Na2Cu7O2(SeO3)4Cl4 (P-1): calculated and measured properties

Volume. Calculations give 15.26 Å³/atom with DFT-r2SCAN and 15.28 Å³/atom with r2SCAN+U. Measurements give 15.14 Å³/atom (293 K, diffraction).